Crystal & Space group & measured & Functional & Atomic volume [Å^3/atom] \\
\hline
Cs2Ge2O3 & I213 & - & r2SCAN+rVV10 & 22.1 \\
MnP-type IrSi & Pnma & volume = 13.99 Å³/atom (diffraction) & r2SCAN & 14.1 \\
Mn$_{3}$Fe$_{6}$Ga$_{3}$Ge$_{2}$ (manganese iron gallium germanide) & No. 25 & - & r2SCAN & 12.8 \\
Be$_{4}$P$_{6}$N$_{12}$S & No. 217 & - & r2SCAN & 10.3 \\
CaSbO$_{2}$I & No. 11 & - & r2SCAN & 22.3 \\
KLaSe$_{2}$ (potassium lanthanum selenide) & No. 166 & - & r2SCAN & 32.4 \\
EuAl2Ge2 & P-3m1 & volume = 22.51 Å³/atom (293 K, diffraction) & r2SCAN+rVV10 & 21.9 \\
Ca$_{2}$Al$_{2}$O$_{5}$ (calcium aluminum oxide) & No. 46 & - & r2SCAN & 11.3 \\
Ba-Ir-Ga compound BaIr$_{2}$Ga$_{2}$ & No. 139 & - & PBE & 20.9 \\
YCBr & C2/m & - & optB86b-vdW & 21.4 \\
NaCl-type PaC & - & - & r2SCAN+rVV10 & 16.3 \\
TaSeS & P3m1 & - & r2SCAN+D4 & 21.3 \\
W$_{2}$SCl$_{2}$ & No. 63 & - & r2SCAN+rVV10 & 21.4 \\
Ir3In2Ga2 & P4/mmm & - & r2SCAN & 16.4 \\
Ni$_{4}$Al$_{3}$Si (nickel aluminum silicide) & No. 146 & - & r2SCAN & 11.7 \\
BiSb3Se6 & Pmc21 & - & r2SCAN+rVV10 & 27.9 \\
TlScSe$_{2}$ (thallium scandium selenide) & No. 194 & - & HSE06+D3 & 24.6 \\
NdTmSiO$_{5}$ & No. 15 & - & r2SCAN & 13.7 \\
spinel MgAl$_{2}$S$_{4}$ & - & MgAl2S4 (Pnma): volume = 19.10 Å³/atom (diffraction) & PBEsol & 18.7 \\
AgCuZnCl$_{4}$ (silver copper zinc chloride) & No. 7 & - & r2SCAN & 24.1 \\
melilite-type Y$_{2}$Be$_{2}$SiO$_{7}$ & - & volume = 10.50 Å³/atom (diffraction) & r2SCAN & 10.5 \\
CaLa4N4H & I4/m & - & r2SCAN+rVV10 & 17.9 \\
ZnTh$_{2}$N$_{2}$ (zinc thorium nitride) & No. 139 & - & r2SCAN & 21.3 \\
PuS (plutonium sulfide) & No. 166 & PuS (Fm-3m): volume = 21.27 Å³/atom (diffraction) & r2SCAN & 22.2 \\